Simulation summary

Crystal; Space group; Case; Theory; Remark; Result; expt.
Hf2PbN; P6_3/mmc; -; r²SCAN; -; volume per atom 17 Å^3/atom; -
ZrNbWAl9; Fmm2; -; PET-OMAD-S (machine-learned potential); -; volume per atom 16 Å^3/atom; -
Cs4ZnP2; R-3m; -; r²SCANh; -; computed band-gap energy 1.6 eV; -
SrSi2-type barium disilicide; -; -; HSE; -; computed minimum direct band gap 0.384 eV; BaSi2 (Pnma): smallest direct gap 1.39 eV (film, 500 nm, 295 K, direct absorption edge from photocurrent spectrum)
ordered InAs0.25P0.75; Pm-3m; -; LDA; -; computed band-gap energy 0.0 eV; -
ordered In0.75Al0.25N; P-43m; +1% isotropic strain within the (001) plane; mTASK; -; computed minimum direct band gap 1.306 eV; -
chalcopyrite CuInS2; I-42d; -1% biaxial strain in the (100) plane; r²SCAN; -; "c 11.02 Å; ρ_calc 4.778 g/cm^3; mean NN distance 2.350 Å; shortest center-to-vertex distance in the S coordination polyhedron 2.304 Å; longest S bond length in the first coordination shell 2.487 Å; out-of-plane strain normal to (100) 1.331 %"; "unstrained CuInS2 (chalcopyrite, I-42d): c = 11 Å; unstrained CuInS2 (roquesite, chalcopyrite type, I-42d): density 4.74 g/cm³ (from X-ray cell)"
Ti3Nb3C4N2; P4mm; -; GGA-PBEsol; -; "elastic stiffness constant C33 672.5 GPa; elastic stiffness constant C44 167.3 GPa; polycrystalline Poisson's ratio ν (Hill average) 0.226; longitudinal sound velocity vl (polycrystalline) 9.255 km/s; transverse wave speed cT in a polycrystalline solid 5.509 km/s; elastic Debye temperature θD 834.0 K"; -
V2MoCr; F-43m; -; PET-OMat-S (machine-learned potential); -; "modulus of rigidity (Hill average) 48.52 GPa; aggregate Young's modulus Y (VRH) 135.3 GPa; elastic stiffness constant C11 331.5 GPa; elastic stiffness constant C12 154.2 GPa; elastic stiffness constant C44 31.64 GPa; polycrystalline Poisson's ratio ν (Hill average) 0.394"; -
TaBSe; R-3m; -; rVV10; -; "elastic stiffness constant C33 82.56 GPa; elastic stiffness constant C44 19.96 GPa; polycrystalline Poisson's ratio ν (Hill average) 0.243"; -
ordered Hf0.5Zr0.5O2; Pmmn; (2+2) SL; PET-OMAD-S (machine-learned potential); -; volume per atom 11 Å^3/atom; -
ordered Mg0.5Zn0.5O; I4_1/amd; ε_[001] = -0.8%, uniaxial; GGA-PBEsol; -; "elastic strain energy 0.390 meV/atom; uniaxial stress (tension positive) -1.507 GPa"; -
RuNiSn4; R-3m; -; BEEF-vdW; -; ΔHf -0.1 eV per atom; -
ordered Cd0.6Zn0.4Se0.4Te0.6; R3m; -; Stillinger-Weber (force field); -; volume per atom 29 Å^3/atom; -
ScAsO4 (scandium arsenate); P2_1/c; -; LDA; -; average electron effective mass 0.54 m_e; -
RuPt; P-6m2; -; LAK; -; ΔHf 0.1 eV per atom; -
NiGe; P63/mmc; on the lattice of NiSn; r²SCAN; -; lowest optical phonon frequency at Γ (imaginary shown as negative) 78.57 cm^-1; -
NiAs-type IrSb; -; -; HSE03; -; computed band-gap energy 0.0 eV; -
NaLa2TaO6; P21/c; -2.4% biaxial strain in the (010) plane, other dimensions held; r²SCAN+SOC; -; "elastic strain energy 13.56 meV/atom; average in-plane stress (tensile positive) -6.993 GPa"; -
Cr3N2; R-3m; -; PET-OMat-S (machine-learned potential); -; compression modulus 139 GPa; -
Ba2CaPbSe4; P2/m; -; r²SCAN; -; "lowest optical phonon frequency at Γ (imaginary shown as negative) 42.00 cm^-1; mean high-frequency relative permittivity 6.148; direction-averaged n(0) 2.479"; -
VRuCo2; P4/mmm; -; SOGGA; -; lowest optical phonon frequency at Γ (imaginary shown as negative) 184.0 cm^-1; -
ordered YCo2Al0.5Ga1.5; Amm2; -; r²SCAN+rVV10; -; volume per atom 16 Å^3/atom; -
Ba4Hg2BiAsSb2; Pm; -; HSE; doubtful: the cell and its end members may not have kept one structure; mixing energy relative to Ba2HgAsSb and Ba2HgBiSb in the P21/m structure 26.45 meV/atom; -